crystal & space group & system & expt. & method & remark & result \\
\hline
rhombohedral magnesium ruthenium oxide MgRuO$_{3}$ & R3c & - & - & r²SCAN & - & mean atomic volume 10.3 A^3/atom \\
monoclinic intermetallic Ni$_{3}$Al$_{4}$ & C2/m & (0 0 1) facet, 13.5 Å thick layer & - & AM05 & doubtful: it includes the strain energy of another functional's geometry & surface energy γ 1.77 J/m^2 \\
rhombohedral titanium nitride Ti$_{2}$N & R$\bar{3}$m & (11$\bar{2}$0) facet, 6.0 Å thick layer & - & GGA-PBEsol & - & average nearest-neighbor distance 1.977 Å; geometric slab thickness excluding atomic radii 4.412 Å; minimum interatomic distance 1.917 Å \\
rock-salt LaSb & - & (0 0 1) facet, 16.4 Å thick layer & - & PET-OMat-S (machine-learned potential) & - & surface energy γ 0.48 J/m^2 \\
trigonal indium aluminum arsenide InAlAs$_{2}$ & P$\bar{3}$m1 & - & - & GGA-PBEsol & - & mean atomic volume 20.5 A^3/atom \\
orthorhombic tantalum vanadium oxide TaVO$_{5}$ & Pnma & W replacing vanadium ($\mathrm{W_{V}}$), 1 out of 4 & - & r²SCAN & - & lattice parameter along the a axis 12.03 Å; unit-cell parameter b 5.588 Å; lattice parameter c 7.026 Å; average distance from the dopant site to its 4 nearest neighbors 1.776 Å; change in average atomic volume 2.041 % \\
trigonal SnGe$_{2}$SSe$_{2}$ & P3m1 & (11$\bar{2}$0) facet, 5.9 Å thick layer & - & HSE03 & - & calculated band gap 0.64 eV \\
InSn & C2/m & (010) surface, 8.5 Å film & - & GGA-PBE & - & average nearest-neighbor distance 3.045 Å; geometric slab thickness excluding atomic radii 5.678 Å; minimum interatomic distance 2.984 Å \\
CoNiAsI & P3m1 & sheet, 1 layer & - & rev-vdW-DF2 & - & density of states N(E) averaged over approximately E$_{F}$ ± 0.2 eV 0.875 states/eV per atom \\
orthorhombic zirconium titanium nitride ZrTi$_{7}$N$_{4}$ & Amm2 & neutral vacant Ti site ($\mathrm{Va_{Ti}}$) (site 3 of 4), 24-atom cell, chemical potentials of the pure elements & - & GGA-PBE & - & defect formation enthalpy ΔH$_{f}$ 3.71 eV \\
hexagonal titanium carbide TiC & P6$_{3}$/mmc & (0001) facet, 17.2 Å thick layer & TiC (Fm-3m): mean surface energy 1.19 J/m² (polycrystal) & GGA-PBE & - & surface energy γ 1.73 J/m^2 \\
trigonal intermetallic Al$_{2}$Cu & P$\bar{3}$m1 & Ga replacing Al ($\mathrm{Ga_{Al}}$), 1 out of 18 & - & PET-MAD-S 1.6 (machine-learned potential) & - & energy of substitution 0.16 eV \\
fcc Cu & - & (1 1 0) facet, 8.9 Å thick layer & - & PBEsol+D3(BJ) & - & density of states N(E) averaged over approximately E$_{F}$ ± 0.2 eV 0.288 states/eV per atom \\
tetragonal intermetallic CoNiAl$_{2}$ & P4/mmm & (1 1 0) facet, 10.2 Å thick layer & - & GGA-PBE & - & density of states N(E) averaged over approximately E$_{F}$ ± 0.2 eV 0.538 states/eV per atom; spin polarization near the Fermi level 13.96 %; maximum local spin moment 0.398 Bohr magnetons \\
rhombohedral Al$_{7}$PAs$_{6}$ & R3m & neutral Al on the As site ($\mathrm{Al_{As}}$) (site 4 of 6), 56 atoms per supercell & - & LDA & doubtful & net spin magnetic moment per cell 0.500 Bohr magnetons; maximum local spin moment 0.171 Bohr magnetons \\
rhombohedral RbSbF$_{6}$ & R$\bar{3}$ & (11$\bar{2}$0) facet, 11.6 Å thick layer & - & r²SCAN & - & conduction band minimum below the vacuum level 3.87 eV \\
β-CdH$_{2}$O$_{2}$ & - & free-standing 2D crystal, thickness of 4 layers & - & r²SCAN & - & conduction band minimum below the vacuum level 2.07 eV \\
TiFeSb4 & I422 & (100) surface, 13.3 Å film & - & SevenNet-l3i5 (machine-learned potential) & - & surface energy γ 0.18 J/m^2 \\
trigonal mercury zinc sulfide HgZnS$_{2}$ & P3m1 & neutral vacant Hg site ($\mathrm{Va_{Hg}}$), 36-atom cell, chemical potentials of the pure elements & - & LDA & doubtful: it includes the strain energy of another functional's geometry & defect formation enthalpy ΔH$_{f}$ 2.38 eV \\
trigonal InGa$_{3}$SeS$_{3}$ & P3m1 & I replacing Se ($\mathrm{I_{Se}}$), 1 out of 4 & - & PBE+D3(BJ) & doubtful: the moment doesn't fit the electron count, so bands are partly filled on this k-mesh & calculated maximum bandgap in the neighbourhood of the Fermi energy 0.917 eV; calculated E$_{LUMO}$ − E$_{HOMO}$ 0.000 eV \\
WMoS2Se2 & Pm & - & - & PBE+D3(BJ) & - & directionally averaged hole effective mass (harmonic mean) 0.790 m_0 \\
tetragonal copper gallium selenide CuGaSe$_{2}$ & P$\bar{4}$m2 & - & CuGaSe2 (chalcopyrite, I-42d): Debye temperature 275 K & r2SCAN+rVV10 & - & second-order elastic constant C$_{44}$ 43.45 GPa; Poisson's ratio (Voigt–Reuss–Hill average) 0.313; polycrystalline P-wave velocity 4.533 km s⁻¹; S-wave velocity of the polycrystalline material 2.365 km s⁻¹; elastic Debye temperature θ$_{D}$ 283.3 K \\
monoclinic iridium platinum silicide IrPt$_{3}$Si$_{4}$ & Pm & Ni replacing Ir ($\mathrm{Ni_{Ir}}$), 1 out of 4 & - & PET-OMat-S (machine-learned potential) & - & energy of substitution 0.68 eV \\
tetragonal Sr$_{2}$MgMoO$_{6}$ & - & - & Sr2MgMoO6 (P-1): volume 12.29 Å³/atom (diffraction) & GGA-PBEsol & - & mean atomic volume 12.2 A^3/atom \\